Simulation summary

G₀W₀@r2SCAN, with spin-orbit coupling where it matters, averaged at 300 K, over all directions predicts that AgZn2InTe4 [I-42m] has an average electron effective mass (G0W0) of 0.107 m₀.
HSE06 hybrid DFT predicts that stillwellite (CeSiBO5) [P31] has a theoretical electronic band gap of 4.68 eV.
Eliashberg theory (on r2SCAN's linear response, with PBEsol's spin-orbit correction) gives WRu3 [P63/mmc] a linear specific heat coefficient γel (r2SCAN, incl. any SOC correction) of 20.29 mJ/(mol K²), an anisotropic Eliashberg Tc (r2SCAN, with any spin-orbit correction) of 10.7 K, an electron-phonon coupling constant λ of 0.89, a Tc from the isotropic Eliashberg equations using r2SCAN with any SOC correction applied of 9.7 K, a spread of the SC gap Δ(k) over the FS (r2SCAN, incl. any SOC correction) of 40 % and a clean-limit London penetration depth (r2SCAN, with any spin-orbit correction) of 51 nm.
r2SCAN meta-GGA predicts that a ScHf5Si4(130) slab [P4/m] has an electron work function of 3.85 eV.
AMSET without the carriers' screening of phonons (r2SCAN's bands fitted to HSE06's, with spin-orbit coupling) predicts that Al2TeSe4 [I4/m] has a p-type carrier mobility at 600 K computed with AMSET of 4 cm2/V·s, an AMSET-calculated p-type power factor maximized over carrier concentration at 600 K of 4.7 μW/(cm K²), a Seebeck coefficient calculated with AMSET at 600 K and a hole concentration of 10¹⁹ cm⁻³ of 450 μV K⁻¹, a figure of merit zT at 600 K and optimal hole doping, using an assumed value of κl of 0.25, a μh (AMSET, 600 K, second-best axis) of 4 cm2/V·s and a polar optical phonon scattering rate of holes in the pure crystal at 600 K of 332.4 per ps.
r2SCAN meta-GGA gives thallous arsenate [P63] a heat of formation of -1.19 eV per atom.
r2SCAN meta-GGA gives a Hf3TaN2(201) slab [Cmcm] a γ_surf of 2.43 J/m².
r2SCAN+rVV10 predicts that Sb2As3Se9 [P21/c] has a heat of formation of -0.06 eV per atom.
r2SCAN+rVV10 gives BaBi2 [P21/m] a shear modulus of 19 GPa and a modulus of elasticity of 47 GPa.
r2SCAN meta-GGA predicts that Tc3Co4Ge [I4/mmm] has a heat of formation of 0.11 eV per atom.
r2SCAN meta-GGA gives Rh2MnAl [Fm-3m] a maximum local magnetic moment of 3.88 μB, a μ_0M_s of 0.00 T, a spin polarization ratio at the Fermi energy (absolute value) of 0.00 % and an E(lowest non-FM order) − E(FM) of -20 meV per magnetic atom.
As measured, BaCu2SnS4 (P3121) has a band gap of 1.96 eV (powder) and a band gap of 1.88 eV (UV-vis diffuse reflectance). HSE06 hybrid DFT predicts that barium copper tin sulfide [P3121] has a theoretical smallest direct gap of 1.61 eV and a theoretical band-gap energy (incl. SOC) of 1.60 eV.
r2SCAN meta-GGA gives BiGaO3 [Pcca] a ρ_calc of 7.80 g/cc, an E_compound − E_competing phases of 16 meV/atom and an energy of cohesion of 4.41 eV per atom.
DFT (PBEsol) gives a NdNiSiN(111) slab [P4/nmm] (NSP calculation) a γ_surf of 1.51 J/m².
r2SCAN+rVV10 gives Ag2In2Se3S [C2] a ρ_calc of 5.61 g/cc, an E_compound − E_competing phases of 2 meV/atom and an energy of cohesion of 3.35 eV per atom.
In experiments on CaGa2S4 (P21/c), the volume is 22.55 Å³/atom (270 K, diffraction). r2SCAN meta-GGA gives calcium gallium sulfide [Cccm] a volume of 22.2 Å³/atom.
G₀W₀@r2SCAN predicts that Li2HgGeO4 [I-42m] (start: r²SCAN) has a smallest vertical quasi-particle gap at the G₀W₀ level with an r²SCAN reference of 3.71 eV and a minimum direct gap minus fundamental gap from G0W0 on top of r2SCAN of 0.50 eV.
r2SCAN+rVV10 predicts that AgCuHgGeSe4 [I-4] has a hyperbolic bandwidth of 0.00 eV, a C* of 5, a L* value of 59, a color coordinate a* of 4, a CIELAB b* of -1 and a solar absorptance of a flat surface of 69 %.
r2SCAN+rVV10 gives a La3SnO(100) slab [Pm-3m] a γ_surf of 0.99 J/m².
r2SCAN meta-GGA predicts that AuGeTe [P213] has a heat of formation of -0.04 eV per atom.
r2SCAN, from the Fermi surface predicts that Mn2Fe3Al4 [P-3m1] has a ⟨ħω_p⟩ of 5.27 eV.
r2SCAN with the gap of HSE06, with independent particles gives Ca2LaTaO6 [Pc] a largest principal value of the long-wavelength refractive index n∞ of 1.99 and an E0 (Wemple-DiDomenico model) of 9.8 eV.
r2SCAN meta-GGA gives a Cu2BS3(110) slab [Cmc21] an electron work function of 5.93 eV.
G₀W₀@r2SCAN gives LaBN2 [P-1] (start: r²SCAN) a minimum direct gap minus fundamental gap from G0W0 on top of r2SCAN of 0.22 eV.
r2SCAN+rVV10 gives La3SiN [Pnma] a volume of 24.9 Å³/atom.
Boltzmann equation in r2SCAN+rVV10 gives Y2SnTe [P4/mmm] (remark: without scattering by electrons; metallic, and in good metals electrons carry most of the heat; the lattice part leaves out scattering by electrons, so may be too high) a lattice thermal conductivity anisotropy ratio κ_max/κ_min at 300 K (BTE, r2SCAN) of 1.06, a lowest directional κL at 300 K (r2SCAN, phonon BTE) of 26.78 W m⁻¹ K⁻¹ and an orientation-averaged phonon thermal conductivity at 300 K from r²SCAN Boltzmann transport calculations of 27.36 W m⁻¹ K⁻¹.
r2SCAN meta-GGA gives a Sr2Au5Zn5(112) slab [Pmmm] a γ_surf of 0.89 J/m².
r2SCAN meta-GGA predicts that SrTe2 [I4/mcm] has an incompressibility of 35 GPa.
r2SCAN+rVV10 gives Y6Se2S3 [R-3m] an incompressibility of 83 GPa.
r2SCAN meta-GGA gives a CuMg2AlSe4(100) slab [Pmn21] a γ_surf of 0.48 J/m².
isotropic Eliashberg theory in r2SCAN gives Sc3AlC4 [Immm] a superconducting Tc within the isotropic approximation to Eliashberg theory of 0.0 K.
r2SCAN+rVV10 predicts that caesium hexachloroniobate(V) [C2/c] has a theoretical electronic band gap of 2.57 eV.